We ran MACE-MPA-0 (machine-learned potential) on ZnTe (space group P63mc) (+1.5% uniaxial strain along [11-20]) and found that its volume is 30 Å³ per atom. In the lab, unstrained ZnTe (F-43m) shows a volume of 28.22 Å³/atom (diffraction).